Computed values

Q: What does PBEsol give for Sc3In3GaN7 (R3m) (+1% biaxial strain in the (0001) plane)?
A: The lowest zone-center optical phonon frequency (negative if imaginary) is 64.40 1/cm.

Task: estimate the revTPSS result for HfNbCN (P-6m2, hexagonal).
Answer: density of states within about 0.2 eV of the Fermi energy 0.171 states/eV per atom

Task: estimate the r2SCAN+SOC result for YZr2Al6 (P6/mmm, hexagonal).
Answer: calculated band gap Eg 0.00 eV

Task: estimate the HSE06 result for NaSbTi2O6 (C2/m).
Answer: calculated Eg^dir 3.149 eV

Q: What does optPBE-vdW give for CsRbBr2F2 (I4mm, tetragonal) (remark: without LO-TO splitting)?
A: The highest-frequency Γ mode without LO–TO splitting is 269 1/cm.

Task: estimate the HSE12 result for RbOsF6 (R-3m).
Answer: calculated band gap Eg 4.36 eV

Task: estimate the rVV10 result for Sb4SSeTe4 (Cm).
Answer: volume per atom 31.5 A^3/atom

Task: estimate the rVV10 result for HfP2O6F2 (P-3m1, trigonal).
Answer: bulk elastic modulus 39 GPa

Task: estimate the PBEsol+DMFT result for Ti4AuSnC2 (P-6m2) (on the lattice of V4AuSnC2).
Answer: calculated band gap Eg 0.00 eV

Q: What does vdW-DF3-opt1 give for Sc2Zn2Sn (Cmmm, orthorhombic)?
A: The density of states within about 0.2 eV of the Fermi energy is 0.865 states/eV per atom.

Task: estimate the GW (G0W0@r2SCAN) result for SrInClBr2 (P21/m, monoclinic).
Answer: calculated band gap Eg 4.74 eV

Task: estimate the PBEsol result for Y2BiSbS6 (Pm, monoclinic) (remark: doubtful).
Answer: static k value 28.7

Q: What does optB88-vdW give for PbSnSeTe (P2/m)?
A: The volume per atom is 31.3 A^3/atom.

Q: What does PBEsol give for CdHg3Te4 (R3m, rhombohedral)?
A: The lowest zone-center optical phonon frequency (negative if imaginary) is 18.25 1/cm.

Q: What does PBEsol give for NiAl4Si (P4/mmm)?
A: The bulk elastic modulus is 101 GPa.

Task: estimate the r²SCAN result for Zn3CdO2S2 (C2, monoclinic).
Answer: static k value 10.2

Task: estimate the OFR2 result for Hf2Ta3NbN6 (P-6m2, hexagonal) (remark: doubtful: it includes the strain energy of another functional's geometry).
Answer: enthalpy of formation -1.51 eV per atom

Task: estimate the HSE06 result for Pd2AgAs (Fm-3m).
Answer: volume per atom 15.8 A^3/atom

In the lab, GeS0.25Se0.75 (alloy, Pnma) shows a band gap of 1.27 eV (nanostructure, diffuse reflectance).
Task: estimate the LDA result for Ge4Se3S (Cm).
Answer: calculated band gap Eg 0.77 eV

Q: What does rSCAN give for MgPtZnIn (F-43m, cubic)?
A: The density of states within about 0.2 eV of the Fermi energy is 0.275 states/eV per atom and the average Fermi velocity is 11.69 10⁵ m/s.

Task: estimate the MS2 result for RhPdZnAl (P4mm, tetragonal) (+3% uniaxial strain along [110]).
Answer: density of states within about 0.2 eV of the Fermi energy 0.276 states/eV per atom and average Fermi velocity 6.309 10⁵ m/s

Q: What does LDA give for AcCuF6 (C2/m, monoclinic) (at 5 GPa)?
A: The calculated band gap Eg is 0.66 eV.

Q: What does PBEsol give for MgZnPt2O6 (R3, rhombohedral) (remark: doubtful)?
A: The mean high-frequency relative permittivity is 9.850 and the directionally averaged long-wavelength refractive index is 3.139.

Q: What does r²SCAN give for Sr2SnO4 (Cmce, orthorhombic)?
A: The mean high-frequency relative permittivity is 3.637 and the directionally averaged long-wavelength refractive index is 1.907.